We ran DFT (PBE) on monoclinic Pd1 Pt1 Se4 (space group P2_1/c) (remark: doubtful: the gap is so narrow that the bands may be crossed or inverted) and found that its calculated bandgap energy is 0.14 eV.
We ran HSE06@PBE on a (110) slab of indium phosphide (InP) (around 13 Å in thickness) and found that its calculated bandgap energy is 1.58 eV.
When a 2D form of Hf4 S1 Se11 Zr2 is calculated with DFT (PBE), the calculated bandgap energy is 0.50 eV.
We ran DFT (LDA) on a 2D form of rhombohedral Sb1 Sc1 Se2 Te1 (space group R3m) (1-layer) and found that its calculated bandgap energy is 0.54 eV.
When Sn4Hf3GeN8 (space group Pm) is calculated with HSE06@PBE, the calculated bandgap energy is 1.82 eV.
When tetragonal ordered Zr0.5Ti0.5O2 (space group I4_1md) is calculated with DFT (PBEsol), the calculated bandgap energy is 2.30 eV. When Zr0.5Ti0.5O2 (alloy, Pbcn) is measured, the band gap is 3.65 eV (diffuse reflectance at room temperature).
We ran WC on the (11-20) surface of CuInSSe (space group P3m1) (6.0 Å film) and found that its calculated bandgap energy is 0.48 eV. In experiments on bulk CuInSSe (I-42d), the band gap is 1.25 eV (powder, diffuse reflectance).
When tetragonal ordered Ge0.5Si0.5O2 (space group P-42_1m) is calculated with HSE06@PBE, the calculated bandgap energy is 4.55 eV.